Calculated properties

| compound | space group | theory | remark | formation energy per atom [eV per atom] | lab value |
|---|---|---|---|---|---|
| tetragonal GaNb2Sb3 | P-4m2 | PBEsol | - | -0.32 | - |
| YCuAu2 | I4/mmm | HSE06 | - | -0.54 | - |
| orthorhombic Cd4PbSe5 | Imm2 | LDA | doubtful: it includes the strain energy of another functional's geometry | -0.44 | - |
| Ta6AlSi | Pm-3 | r2SCAN | - | -0.22 | - |
| cubic PtMgLiSb | F-43m | rev-vdW-DF2 | - | -0.60 | - |
| tetragonal GaTi2 | I4/mmm | optB86b-vdW | - | -0.37 | GaTi2 (P63/mmc): formation enthalpy = -117 kJ/mol (give or take 0.015, by high-temperature direct synthesis calorimetry) |
| Hg4As5P3 | P1 | r2SCAN+D4 | doubtful: it includes the strain energy of another functional's geometry | 0.05 | - |
| Ta2Al3Pb | Fmmm | HSE06 | - | 0.09 | - |
| Cd2HgSeTe2 | Imm2 | r2SCAN | - | -0.47 | - |
| cubic Li2AuHf | F-43m | LDA | - | -0.24 | - |
| BaSb2As2O11 | R-3m | HSE06 | - | -1.53 | - |
| α-GaAgO2 | R-3m | LDA | doubtful: it includes the strain energy of another functional's geometry | -1.55 | - |
| cubic InZnScY | F-43m | r2SCAN | - | -0.48 | - |
| monoclinic TiSc2GeO7 | Cm | r2SCAN | - | -3.20 | - |
| tetragonal AlAgO2 | I-42d | TPSS | - | -1.92 | - |
| rhombohedral NbYP2 | R-3m | r2SCAN | - | -1.29 | - |